As1 Ga3 P2 [Cmc2_1, orthorhombic] | PET-OMat-S (machine-learned potential) | mean lattice thermal conductivity at 300 K: 32.34 W/(m K) | mean lattice thermal conductivity at 300 K with a single isotope of each element: 33.20 W/(m K)
indium gallium aluminum phosphide (InGaAlP3) [P3m1, trigonal], (0001) in-plane biaxial strain of +1.5% | PET-OMAD-S (machine-learned potential) | mean lattice thermal conductivity at 300 K: 29.09 W/(m K) | lattice thermal conductivity across the c axis at 300 K: 33.48 W/(m K) | lattice thermal conductivity along the c axis at 300 K: 20.31 W/(m K) | mean lattice thermal conductivity at 300 K with a single isotope of each element: 29.47 W/(m K)
strontium zinc phosphide (SrZn2P2) [P-3m1, trigonal] | PET-MAD-S 1.6 (machine-learned potential) | mean lattice thermal conductivity at 300 K: 9.077 W/(m K) | lattice thermal conductivity across the c axis at 300 K: 9.851 W/(m K) | lattice thermal conductivity along the c axis at 300 K: 7.529 W/(m K) | mean lattice thermal conductivity at 300 K with a single isotope of each element: 9.633 W/(m K)
cubic mercury telluride [F-43m, cubic], -1.5% [110] uniaxial strain | r²SCAN (remark: doubtful: the differences between the cells may be largely numerical noise or rounding) | mean lattice thermal conductivity at 300 K: 1.203 W/(m K) | mean lattice thermal conductivity at 300 K with a single isotope of each element: 1.206 W/(m K) [measured: unstrained HgTe (F-43m): thermal conductivity = 0.02 W/(cm K)]
InGaAs2 [P3m1] | PET-OMAD-S (machine-learned potential) | mean lattice thermal conductivity at 300 K: 13.52 W/(m K) | lattice thermal conductivity across the c axis at 300 K: 14.15 W/(m K) | lattice thermal conductivity along the c axis at 300 K: 12.28 W/(m K) | mean lattice thermal conductivity at 300 K with a single isotope of each element: 13.60 W/(m K) [measured: In0.5Ga0.5As (alloy, F-43m): thermal conductivity = 0.05 W/(cm K) (polycrystal, lattice part, minimum of the alloy series)]
ordered Sn1.5GeSi0.5N4 [R3m, rhombohedral], P = 3 GPa | PET-OMat-S (machine-learned potential) | mean lattice thermal conductivity at 300 K: 16.03 W/(m K) | lattice thermal conductivity across the c axis at 300 K: 12.75 W/(m K) | lattice thermal conductivity along the c axis at 300 K: 22.58 W/(m K) | mean lattice thermal conductivity at 300 K with a single isotope of each element: 16.89 W/(m K)
Cu2O [Pn-3m], +1.5% biaxial strain in the (111) plane | PET-MAD-S 1.6 (machine-learned potential) | mean lattice thermal conductivity at 300 K: 4.326 W/(m K) | lattice thermal conductivity across the c axis at 300 K: 4.679 W/(m K) | lattice thermal conductivity along the c axis at 300 K: 3.619 W/(m K) | mean lattice thermal conductivity at 300 K with a single isotope of each element: 4.389 W/(m K) [measured: unstrained Cu2O (Pn-3m): thermal conductivity = 0.0558 W/(cm K), or 5.58 W/(m K) (299.6 K, 99.96% pure, large single crystal); unstrained Cu2O (cuprite, Pn-3m): thermal conductivity = 5.58 W/(m K) (299 K)]
beta-beryllium oxide | PET-OMat-S (machine-learned potential) | mean lattice thermal conductivity at 300 K: 184.8 W/(m K) | lattice thermal conductivity across the c axis at 300 K: 142.4 W/(m K) | lattice thermal conductivity along the c axis at 300 K: 269.8 W/(m K) | mean lattice thermal conductivity at 300 K with a single isotope of each element: 186.5 W/(m K) [measured: BeO (P63mc): thermal conductivity = 210 W/(m K) (300 K), thermal conductivity = 370 W/(m K) (300 K); BeO (bromellite, P63mc): thermal conductivity = 370 W/(m K) (in the basal plane)]
magnesium zinc arsenide (Mg2ZnAs2) [P3m1, trigonal] | PET-MAD-S 1.6 (machine-learned potential) | mean lattice thermal conductivity at 300 K: 1.765 W/(m K) | lattice thermal conductivity across the c axis at 300 K: 2.077 W/(m K) | lattice thermal conductivity along the c axis at 300 K: 1.143 W/(m K) | mean lattice thermal conductivity at 300 K with a single isotope of each element: 1.783 W/(m K)
magnesium cyanamide [R-3m, rhombohedral] | PET-OMat-S (machine-learned potential) | mean lattice thermal conductivity at 300 K: 18.08 W/(m K) | mean lattice thermal conductivity at 300 K with a single isotope of each element: 18.53 W/(m K)
As4 Ga4 Hg1 Se1 [R3m, rhombohedral] | PBEsol (remark: doubtful) | mean lattice thermal conductivity at 300 K: 3.910 W/(m K) | lattice thermal conductivity along the c axis at 300 K: 1.150 W/(m K) | mean lattice thermal conductivity at 300 K with a single isotope of each element: 3.961 W/(m K)
rhombohedral LaAlO3 [R-3c] | PET-OMat-S (machine-learned potential) | mean lattice thermal conductivity at 300 K: 7.090 W/(m K) | lattice thermal conductivity across the c axis at 300 K: 6.667 W/(m K) | lattice thermal conductivity along the c axis at 300 K: 7.936 W/(m K) | mean lattice thermal conductivity at 300 K with a single isotope of each element: 7.096 W/(m K) [measured: thermal conductivity = 9 W/(m K) (295 K), thermal conductivity = 11.5 W/(m K) (295 K, dc heated bar), thermal conductivity = 0.32 W/(cm K) (single crystal, substrate at superconducting YBCO bolometer operating temperature)]
zirconium tin oxide (ZrSnO4) [P-42_1m, tetragonal], superlattice with a 2 + 2 repeat | r²SCAN | mean lattice thermal conductivity at 300 K: 19.95 W/(m K) | lattice thermal conductivity across the c axis at 300 K: 18.57 W/(m K) | lattice thermal conductivity along the c axis at 300 K: 22.70 W/(m K) | mean lattice thermal conductivity at 300 K with a single isotope of each element: 20.40 W/(m K)
2H-copper aluminum oxide | PET-MAD-S 1.6 (machine-learned potential) | mean lattice thermal conductivity at 300 K: 55.60 W/(m K) | lattice thermal conductivity across the c axis at 300 K: 53.10 W/(m K) | lattice thermal conductivity along the c axis at 300 K: 60.59 W/(m K) | mean lattice thermal conductivity at 300 K with a single isotope of each element: 56.51 W/(m K) [measured: CuAlO2 (delafossite, R-3m): thermal conductivity = 3.5 W/(m K) (298 K), thermal conductivity = 3.5 W/(m K) (298 K, bulk material)]
wurtzite cadmium selenide [P6_3mc, hexagonal], (10-10) in-plane biaxial strain of +1% | PET-OMat-S (machine-learned potential) | mean lattice thermal conductivity at 300 K: 8.034 W/(m K) | lattice thermal conductivity across the c axis at 300 K: 7.930 W/(m K) | lattice thermal conductivity along the c axis at 300 K: 8.240 W/(m K) | mean lattice thermal conductivity at 300 K with a single isotope of each element: 8.179 W/(m K) [measured: unstrained CdSe (hexagonal, point group 6mm, P63mc): thermal conductivity = 6.2 W/(m K) (single crystal, in the basal plane, 293 K), thermal conductivity = 6.9 W/(m K) (single crystal, along c, 293 K); unstrained CdSe (wurtzite, P63mc): thermal conductivity = 6.2 W/(m K) (single crystal)]
C [Fd-3m], +1.2% uniaxial strain along [111] | PET-OMat-S (machine-learned potential) | mean lattice thermal conductivity at 300 K: 2116 W/(m K) | lattice thermal conductivity across the c axis at 300 K: 2136 W/(m K) | lattice thermal conductivity along the c axis at 300 K: 2076 W/(m K) | mean lattice thermal conductivity at 300 K with a single isotope of each element: 2993 W/(m K) [measured: unstrained C (diamond, Fd-3m): thermal conductivity = 2000 W/(m K)]
hexagonal zinc telluride [P6_3mc, hexagonal], shear strain of +2.25% between the [0001] and [1-100] directions | r²SCAN | mean lattice thermal conductivity at 300 K: 15.10 W/(m K) | lattice thermal conductivity across the c axis at 300 K: 15.36 W/(m K) | lattice thermal conductivity along the c axis at 300 K: 14.59 W/(m K) | mean lattice thermal conductivity at 300 K with a single isotope of each element: 15.65 W/(m K) [measured: unstrained ZnTe (F-43m): thermal conductivity = 0.18 W/(cm K) (300 K, lattice part); unstrained ZnTe (cubic, F-43m): thermal conductivity = 0.18 W/(cm K), or 18 W/(m K) (300 K)]
ordered Mg0.75Zn0.25O [P-6m2, hexagonal], +2% [11-20] uniaxial strain | r²SCAN | mean lattice thermal conductivity at 300 K: 29.52 W/(m K) | lattice thermal conductivity across the c axis at 300 K: 27.79 W/(m K) | lattice thermal conductivity along the c axis at 300 K: 33.00 W/(m K) | mean lattice thermal conductivity at 300 K with a single isotope of each element: 30.73 W/(m K)
Mg1 Se2 Te1 Zn2 [Cm, monoclinic] | PET-OMat-S (machine-learned potential) | mean lattice thermal conductivity at 300 K: 8.725 W/(m K) | mean lattice thermal conductivity at 300 K with a single isotope of each element: 9.015 W/(m K)
ordered Ga0.125Al0.875N [P3m1, trigonal] | PET-OMAD-S (machine-learned potential) | mean lattice thermal conductivity at 300 K: 144.8 W/(m K) | lattice thermal conductivity across the c axis at 300 K: 186.1 W/(m K) | lattice thermal conductivity along the c axis at 300 K: 62.39 W/(m K) | mean lattice thermal conductivity at 300 K with a single isotope of each element: 147.9 W/(m K)
chalcostibite copper antimony disulfide [Pnma, orthorhombic] | PET-OMat-S+D3(BJ) (machine-learned potential) | mean lattice thermal conductivity at 300 K: 3.326 W/(m K) | mean lattice thermal conductivity at 300 K with a single isotope of each element: 3.339 W/(m K) [measured: thermal conductivity = 1.5 W/(m K) (300 K)]
Ge [P21/m] | PET-OMat-S (machine-learned potential) | mean lattice thermal conductivity at 300 K: 16.48 W/(m K) | mean lattice thermal conductivity at 300 K with a single isotope of each element: 17.58 W/(m K) [measured: Ge (Fd-3m): thermal conductivity = 60 W/(m K) (300 K, handbook value)]
ZrO2 [P42/nmc], -2% uniaxial strain along [001] | PET-MAD-S 1.6+D3(BJ) (machine-learned potential) | mean lattice thermal conductivity at 300 K: 6.923 W/(m K) | lattice thermal conductivity across the c axis at 300 K: 7.736 W/(m K) | lattice thermal conductivity along the c axis at 300 K: 5.297 W/(m K) | mean lattice thermal conductivity at 300 K with a single isotope of each element: 6.957 W/(m K) [measured: unstrained ZrO2 (P42/nmc): thermal conductivity = 2.3 W/(m K) (TZP ceramic); unstrained ZrO2 (tetragonal (Y-TZP), P42/nmc): thermal conductivity = 3 W/(m K) (ceramic, yttria-stabilised); unstrained ZrO2 (tetragonal, P42/nmc): thermal conductivity = 2.5 W/(m K) (ceramic, 293 K, Y2O3-stabilised (Y-TZP))]
wurtzite magnesium selenide, (10-10) in-plane biaxial strain of +1.2% | PET-MAD-S 1.6 (machine-learned potential) | mean lattice thermal conductivity at 300 K: 23.12 W/(m K) | lattice thermal conductivity across the c axis at 300 K: 22.13 W/(m K) | lattice thermal conductivity along the c axis at 300 K: 25.12 W/(m K) | mean lattice thermal conductivity at 300 K with a single isotope of each element: 25.59 W/(m K)